PW91 run on Cu2ScGaO4 (P-3m1) finished: electron band mass = 0.46 m_e
GGA-PBE run on BiK6SbO8 (P2, monoclinic) finished: volume = 18 Å^3/atom
GGA-PBEsol run on Ti3Zr2N5 (C2/m, monoclinic), [001] axis strained uniaxially by +2% finished: electronic density of states near the Fermi level (within about 0.2 eV) = 0.402 states/eV per atom, E_strain = 4.602 meV atom⁻¹, uniaxial stress (tension positive) = 7.205 GPa
rev-vdW-DF2 run on ReWTe4 (P-6m2, hexagonal), pressure: 4.5 GPa finished: lattice parameter a = 3.484 Å, unit cell dimension c = 13.28 Å, ρ = 10.47 g cm⁻³, average nearest-neighbor distance = 2.702 Å, shortest center-to-vertex distance in the W coordination polyhedron = 2.719 Å, maximum first-shell bond length around tungsten = 2.719 Å
GGA-PBE run on GaFe4S8 (F-43m, cubic) (remark: not the ground state) finished: volume = 17 Å^3/atom
PET-OMat-S (machine-learned potential) run on LiNa5S6 (Amm2, orthorhombic), (001)-plane biaxial strain: -1.5% finished: E_strain = 1.592 meV atom⁻¹, mean in-plane stress σ∥ (positive = tensile) = -0.806 GPa
PET-OMat-S (machine-learned potential) run on InAgSe2 (R-3m, rhombohedral), [1-100] axis strained uniaxially by +1.6% finished: volume = 23 Å^3/atom; vs observed: unstrained InAgSe2 (I-42d): volume = 27.00 Å³/atom (diffraction)
PET-OMat-S (machine-learned potential) run on GaFeO3 (Pm-3m) finished: volume = 11 Å^3/atom
GGA-PBEsol run on CuNa2LiSe2 (P-6m2, hexagonal), (0001)-plane biaxial strain: +1% finished: calculated direct gap Eg,dir = 0.265 eV
r²SCAN+D4 run on rhombohedral perovskite GaLaO3, [0001] axis strained uniaxially by +0.75% finished: E_strain = 0.586 meV atom⁻¹, uniaxial stress (tension positive) = 2.132 GPa
PBE+U run on NiLa3O6 (Cmc2_1, orthorhombic) finished: largest local spin magnetic moment μ_spin = 2.030 μ_B
PET-OMAD-S+D3(BJ) (machine-learned potential) run on SnHfS4 (P-3m1, trigonal), [11-20] axis strained uniaxially by -1.6% finished: volume = 21 Å^3/atom
GGA-PBE run on P2Pb2O7 (Fd-3m, cubic) finished: formation energy = -1.1 eV per atom
PET-OMat-S (machine-learned potential) run on Mg3Se2Te (P-3m1, trigonal) finished: volume = 23 Å^3/atom
GGA-PBEsol run on Au4Li12SO11 (Amm2, orthorhombic), [010] axis strained uniaxially by +0.75% finished: E_strain = 0.178 meV atom⁻¹, uniaxial stress (tension positive) = 0.713 GPa
DFT-LDA run on GeSb2Se2Te2 (R-3m, rhombohedral) (remark: doubtful) finished: electronic density of states near the Fermi level (within about 0.2 eV) = 0.082 states/eV per atom
EAM (force field) run on PtPdCo2 (P2_1/m, monoclinic) finished: lowest Γ-point phonon frequency excluding acoustic modes (imaginary reported as negative) = 86.11 cm^-1
GGA-PBE run on Sn4CoMn (I422, tetragonal), (110)-plane biaxial strain: +2.25% (remark: doubtful) finished: calculated energy gap = 0.0 eV
GGA-PBE run on hcp Rh (P63/mmc) finished: electronic density of states near the Fermi level (within about 0.2 eV) = 1.761 states/eV per atom
GGA-PBEsol run on In2GaPSb2 (I-4m2) finished: volume = 29 Å^3/atom
r²SCAN+rVV10 run on Ni (I4/mmm) (remark: doubtful: the cell is unstable against strain in DFT) finished: elastic tensor component C11 = 192.2 GPa, elastic tensor component C12 = 276.8 GPa, elastic tensor component C13 = 169.4 GPa, elastic tensor component C33 = 375.9 GPa, elastic tensor component C44 = 152.6 GPa
SevenNet-l3i5 (machine-learned potential) run on Al2Hf3Ba3C2 (P-4m2, tetragonal) (remark: doubtful: it relaxed to a cell whose proportions differ from the given one's by over 8%; without LO-TO splitting) finished: ω_max(Γ) = 571 cm^-1
GGA-PBEsol run on Sn2ZrAg2Sr (R3m, rhombohedral), (0001)-plane biaxial strain: -1.6% finished: volume = 25 Å^3/atom
rev-vdW-DF2 run on hexagonal Ge2Sb2Te5 (P-3m1), -2% uniaxial strain along [11-20] finished: avg. transverse strain εT = 0.600 %